Calculated properties

orthorhombic AlCuCoHf (Pmm2) by PBEsol -> energy of formation -0.15 eV/atom
LaYH6O6 (P-6), +2.4% biaxial strain in the (0001) plane by HSE06@PBE -> calculated smallest direct gap 5.455 eV
tetragonal ordered In0.5Al0.5Sb (P-4m2) by MACE-MPA-0+D3(BJ) (machine-learned potential) -> energy of formation -0.06 eV/atom
ScIn2GaO6 (R-3), R-3 order with 0% unlike pairs by PBE -> energy relative to the R3 order -6.085 meV/atom
monoclinic ordered AlP0.5As0.5 (Pm), -0.8% uniaxial strain along [010] by PBE -> static permittivity 10.9
Ni6GaBi (Pmm2) by PBE -> lattice constant a 4.228 Å, lattice constant b 5.353 Å, lattice constant c 4.507 Å, density 10.27 g/cm³, mean distance to the nearest neighbour 2.537 Å, shortest distance from Ni to its first shell of neighbours 2.483 Å
MoSeTe, free-standing 2D crystal, +1.2% uniaxial strain in its plane, at right angles to a shortest lattice vector by HSE06@PBE -> calculated smallest direct gap 1.554 eV
cubic Ag2O (Pn-3m) by PBE -> lowest optical phonon at the zone centre (negative if imaginary) 44.74 cm⁻¹
orthorhombic ordered Zr0.75Ti0.25O2 (C222) by PBE -> calculated smallest direct gap 3.016 eV
Sc3CoC4 (Immm) by PBEsol -> lattice constant a 3.407 Å, lattice constant b 4.291 Å, lattice constant c 11.84 Å, density 4.639 g/cm³, mean distance to the nearest neighbour 1.861 Å, shortest distance from Co to its first shell of neighbours 2.031 Å; vs expt.: a = 3.397, b = 4.374, c = 11.997 Å (orthorhombic high-temperature phase, 300 K, synchrotron powder XRD, on the paper's own axes)
In2Al2N3As (Cm), -2.4% uniaxial strain along [010] by PET-OMAD-S (machine-learned potential) -> volume 15.2 Å³/atom
tetragonal MoCrC2 (P4/mmm), on the lattice of CrTaC2 by revPBE -> elastic constant C12 136.3 GPa, elastic constant C13 92.40 GPa, elastic constant C33 478.0 GPa, elastic constant C44 102.9 GPa, largest spin moment on one atom 1.936 μB
monoclinic ordered Mg0.5Zn0.5O (Cm), +2% uniaxial strain along [100] by HSE06@PBE -> calculated band gap 3.58 eV; vs expt.: Mg0.5Zn0.5O (alloy): band gap 4.5 eV (film)
tetragonal AlSrS2F (P4/mmm) by PET-MAD-S 1.6 (machine-learned potential) -> shear modulus (Hill average) 62.72 GPa, Young's modulus (Hill average) 152.2 GPa, elastic constant C11 166.2 GPa, elastic constant C12 66.76 GPa, elastic constant C13 38.66 GPa, elastic constant C33 176.7 GPa
trigonal ordered Si1.5Ge0.5C (P3m1), at 1 GPa by rev-vdW-DF2 -> volume 13.8 Å³/atom
tetragonal Sn3CdO4 (P4mm) by MACE-MPA-0 (machine-learned potential) (remark: doubtful: it includes the strain energy of another functional's geometry) -> energy of formation -1.26 eV/atom